Formula; Space group; Case; Method; Remark; Top optical phonon [cm⁻¹]; measured
CuLaSe2; Pmma; on the lattice of LaCuS2; MACE-MPA-0 (machine-learned potential); without LO-TO splitting; 304; -
HgCu2GeS2Se2; C2; -; r²SCAN; without LO-TO splitting; 352; -
SrMgIn4Pd2; Immm; -; HISS; without LO-TO splitting; 332; -
ScCaAgF6; P3; -; PET-MAD-S 1.6 (machine-learned potential); without LO-TO splitting; 437; -
Ca2Mg3Cu; R-3m; -; AM05; without LO-TO splitting; 331; -
MgTiO3; Cmcm; on the lattice of MgSiO3; rigid-ion Morse (force field); without LO-TO splitting; 916; unstrained MgTiO3 (R-3): highest zone-centre phonon 714 cm⁻¹ (powder, 293 K, Raman spectroscopy)
In2ZnCu2Se5; Cm; -; r²SCAN; without LO-TO splitting; 232; -
La4O4TeS; Cmmm; -; r²SCAN; without LO-TO splitting; 537; -